Computed values

r²SCAN+rVV10 predicts that YBiO (P4/mmm, no. 123) (spin-restricted) has an average volume per atom of 21.7 A^3/atom. DFT (r2SCAN) predicts that HoCrCoSi2 (P4/nmm, no. 129) has an average volume per atom of 15.4 A^3/atom. DFT (r2SCAN) gives Nb4SiC2 (Cmcm, no. 63) an average volume per atom of 13.6 A^3/atom. DFT (r2SCAN) gives PdRuMoO6 (Pnnn) an average volume per atom of 11.5 A^3/atom. hybrid DFT (HSE06) gives B3P3N8 (P-4, no. 81) an average volume per atom of 7.9 A^3/atom. DFT (r2SCAN) predicts that AlHfVO6 (P2_1/m, no. 11) has an average volume per atom of 11.0 A^3/atom. DFT (r2SCAN) predicts that WMo2N (R-3m, no. 166) has an average volume per atom of 13.2 A^3/atom. DFT-PBEsol gives Mg13Rh(CN2)14 (P-3m1, no. 164) an average volume per atom of 10.8 A^3/atom. r²SCAN+rVV10 predicts that MgMnTa2Se6 (R-3m) has an average volume per atom of 20.5 A^3/atom. Experimentally, BaGe2 (I41/amd) has a volume of 27.76 Å³/atom (diffraction). r²SCAN+rVV10 gives BaGe2 (P-3m1, no. 164) an average volume per atom of 27.5 A^3/atom. r²SCAN+rVV10 predicts that IrMoO5 (Cmc2_1, no. 36) has an average volume per atom of 11.4 A^3/atom. Experiment gives CuGaO2 (Pna21) a volume of 11.90 Å³/atom (293 K, diffraction). r²SCAN+U+rVV10 gives beta-CuGaO2 an average volume per atom of 11.7 A^3/atom. r²SCAN+rVV10 gives HfC2O5 (P-1, no. 2) an average volume per atom of 12.6 A^3/atom. As measured, GeS2 (I-42d) has a volume of 22.88 Å³/atom (diffraction). r²SCAN+rVV10 predicts that GeS2 (Fd-3m, no. 227) has an average volume per atom of 19.3 A^3/atom. DFT (r2SCAN) gives CuPt2ScO6 (P-1, no. 2) an average volume per atom of 11.3 A^3/atom. r²SCAN+rVV10 gives CaGa2As2 (R-3m, no. 166) an average volume per atom of 22.6 A^3/atom.